| crystal | symmetry | system | method | remark | result | experimental value |
|---|---|---|---|---|---|---|
| BiNiAsO5 | #2 | - | optB88-vdW | - | largest local magnetic moment (spin contribution) 1.593 μ_B | - |
| Y6AsSe5(010) surface | #12 | 18.1-Å-thick slab | r2SCAN+SOC | - | vacuum work function 2.64 eV | - |
| CoCu2SiO5 | #12 | Cr dopant on a Co site (Cr_Co), sublattice concentration 1/4 | GGA-PBEsol | doubtful: the moment doesn't fit the electron count, so bands are partly filled on this k-mesh | DOS within ~0.4 eV of E_F 0.518 states/eV per atom; spin polarization near E_F -35.61 %; M_tot per cell 14.67 μ_B; largest local magnetic moment (spin contribution) 2.533 μ_B | - |
| stillwellite-type strontium borophosphate | #154 | - | r²SCAN | - | volume 11.6 Å³/atom | volume 11.75 Å³/atom (diffraction) |